* Cs4Mn3Br12 (space group #65): r2SCAN+U net magnetic moment 0.0 μB/atom
* Rb2PdBr3F (space group #38): r2SCAN+rVV10 computed band gap 1.4 eV
* Y2NI2F (space group #49): vdW-DF3-opt2 computed least direct gap 2.81 eV
* NaMgFeF6 (space group #51): r2SCAN+U largest atomic moment 4.09 μB, magnetisation 0.00 T, lead of parallel spins over the best other order -44 meV per magnetic atom
* BaFeGaO4 (space group #173): r2SCAN+U largest atomic moment 3.73 μB, magnetisation 0.00 T, lead of parallel spins over the best other order -9 meV per magnetic atom
* CoPd (space group #62): DFT-PBE volume 13 Å³/atom
* K3Pt4Au2 (space group Imma): DFT-r2SCAN formation energy -0.3 eV/atom
* Cu3N (space group #221): r2SCANh volume 14 Å³/atom; vs experimental value: volume = 13.87 Å³/atom (diffraction)